Calculated properties

r²SCAN+SOC run on ordered W0.5Mo0.5Ru3 [P-6m2, no. 187], ε_biax = +1% in the (0001) plane finished: electronic density of states near the Fermi level (within about 0.2 eV) = 0.983 states/eV per atom
GGA-PBEsol run on MgCl2 [P42/mnm, no. 136] finished: V/N = 21.6 Å³ per atom [experiment: MgCl2 (P-3m1): volume = 22.68 Å³/atom (diffraction)]
PBEsol+U run on Hf2TaTiO8 [P-4m2, no. 115] (remark: doubtful) finished: electronic density of states near the Fermi level (within about 0.4 eV) = 0.228 states/eV per atom, DOS spin polarization near E_F = 44.78 %
r2SCAN meta-GGA run on Mo6RhPt [P4/mmm, no. 123] finished: electronic density of states near the Fermi level (within about 0.2 eV) = 0.897 states/eV per atom
GGA-PBEsol run on ordered ZnSe0.5Te0.5 [R3m, no. 160], +2% strain along [0001], no Poisson relaxation finished: mean nearest-neighbour distance = 2.509 Å, min. Se–1NN distance = 2.463 Å, longest Se bond length in the first coordination shell = 2.515 Å
DFT-LDA run on Nb8C5N [Cmmm], -1% biaxial strain in the (010) plane finished: electronic density of states near the Fermi level (within about 0.4 eV) = 0.416 states/eV per atom, strain energy = 5.321 meV/atom, average of the two in-plane principal stresses (tension taken as positive) = -6.861 GPa
DFT-LDA run on AgGaSSe [R3m, no. 160] finished: electronic density of states near the Fermi level (within about 0.2 eV) = 0.344 states/eV per atom
HSE06 hybrid DFT run on InYbAl2O6 [P-3m1, no. 164], at 10 GPa (remark: 4f levels left out) finished: computed VBM–CBM gap = 4.73 eV
GGA-PBE run on HfGeSi2O8 [Pmmm, no. 47], +1.2% axial strain in the [100] direction finished: electron effective mass m* = 0.39 mₑ
GGA-PBE run on pyrite FeS2 [Pa-3] finished: wavenumber of the lowest-lying optical phonon at the Brillouin zone centre (negative if imaginary) = 213.1 1/cm
GGA-PBEsol run on epsilon-ZrH2 finished: a = 3.513 Å, c-axis length = 4.342 Å, theoretical density = 5.778 g/cm3, mean nearest-neighbour distance = 2.065 Å [experiment: a = 3.506, c = 4.455 Å (diffraction), density = 5.6 g/cm³ (298 K)]
GGA-PBEsol run on CuO [P42/mmc, no. 131] finished: V/N = 10.7 Å³ per atom [experiment: CuO (C2/c): volume = 9.85 Å³/atom (diffraction)]
r2SCAN meta-GGA run on SnF2 [P41212, no. 92], ε_biax = -1% in the (110) plane (remark: doubtful: it includes the strain energy of another functional's geometry) finished: strain energy = -1.708 meV/atom
r²SCAN+rVV10 run on B2NP [P-3m1, no. 164], at 3 GPa finished: V/N = 10.2 Å³ per atom
MACE-MPA-0 (machine-learned potential) run on GaSe, sheet finished: wavenumber of the lowest-lying optical phonon at the Brillouin zone centre (negative if imaginary) = 56.83 1/cm
r2SCAN meta-GGA run on C40 VSi2 finished: electronic density of states near the Fermi level (within about 0.2 eV) = 0.542 states/eV per atom